DFT results

Q: What does GGA-PBEsol give for La2Cu3ZnSn4 (P-4m2)?
A: The mean atomic volume is 21.2 Å3/atom.

Task: estimate the MN15-L result for cubic Ta2MoFe (Fm-3m).
Answer: electronic DOS in a window of about ±0.2 eV centered on the Fermi energy 0.348 states/eV per atom and mean Fermi velocity ⟨vF⟩ 4.060 10⁵ m/s

Experimentally, unstrained PuNi5 (P6/mmm) has a volume of 13.62 Å³/atom (diffraction).
Task: estimate the MACE-MPA-0 (machine-learned potential) result for hexagonal PuNi5 (P6/mmm) ((0001) biaxial strain, ε = +0.5%).
Answer: mean atomic volume 13.8 Å3/atom

Task: estimate the PET-OMat-S (machine-learned potential) result for trigonal KGaBiH (P3m1).
Answer: mean atomic volume 27.3 Å3/atom